Simulation summary

| Crystal | Space group | Method | Volume per atom [Å³/atom] | measured |
|---|---|---|---|---|
| PbCu₂O₂ | C2/c | r²SCAN+rVV10 | 14.6 | volume 15.08 Å³/atom (diffraction) |
| Ag₂SiO₃ | Cmc2₁ | r2SCAN | 13.8 | Ag2SiO3 (P212121): volume 13.35 Å³/atom (diffraction) |
| LaYAl₄ | F-43m | r2SCAN | 21.4 | - |
| (NO2)TaF6 | Cmmm | r²SCAN+rVV10 | 13.0 | - |
| Ge₃Te₄ | Fd-3m | r2SCAN | 30.8 | - |
| GaAlSb2 | R3m | HSE06 | 29.1 | - |
| Sc₄Pt₂In₅ | Pbam | r2SCAN | 21.2 | - |
| HfS₃ | P2₁/m | rev-vdW-DF2 | 20.4 | - |
| SnF₃ | Fm-3m | HSE06 | 20.8 | - |
| Zn2SiTe4 | I-4 | r2SCAN | 29.8 | - |
| fcc Al | - | r2SCAN | 15.8 | volume 16.60 Å³/atom (diffraction) |
| La2Au3Al4Ge | P-4m2 | r2SCAN | 20.7 | - |
| Nd₂MnPtO₆ | P2₁/c | r²SCAN+U | 12.6 | - |
| Ba₂PdIn₃ | Cm | r2SCAN | 31.0 | - |
| B2 LaMg | Pm-3m | r2SCAN | 31.4 | volume 31.05 Å³/atom (diffraction) |
| Ba₃Gd₂O₇ | I4/mmm | r2SCAN | 17.8 | - |